| compound | space group | case | lab value | theory | remark | calculated band gap [eV] |
|---|---|---|---|---|---|---|
| chalcopyrite MgSiP2 | I-42d | - | band gap 2.34 eV (chalcopyrite, UV-vis-NIR transmittance) | HSE06@PBE | - | 2.03 |
| In4GaAlP6 | Cm | +3% uniaxial strain along [100] | - | DFT-HSE06 | - | 1.80 |
| ordered Ga$_{0.5}$Al$_{0.5}$P$_{0.5}$Sb$_{0.5}$ | No. 25 | +4.5% shear strain between [010] and [001] | - | DFT (LDA) | doubtful: the gap is so narrow that the bands may be crossed or inverted | 0.13 |
| WO2 | - | sheet | - | HSE06@PBE | - | 2.15 |
| h-ScN | P63/mmc | - | ScN (Fm-3m): band gap 0.9 eV | HSE06+D3(BJ)-ATM | - | 1.50 |
| ZrSiC$_{2}$ | No. 186 | +1% biaxial strain in the (0001) plane | - | GW (G₀W₀@PBEsol) | - | 1.20 |
| α-Al2O3 | R-3c | at 15 GPa | Al2O3 (R-3c) at ambient pressure: band gap 9.0 eV | DFT-PBE | - | 6.78 |
| alpha-PbF2 | Pnma | - | PbF2 (cubic, Fm-3m): band gap 5.0 eV | WC | - | 4.22 |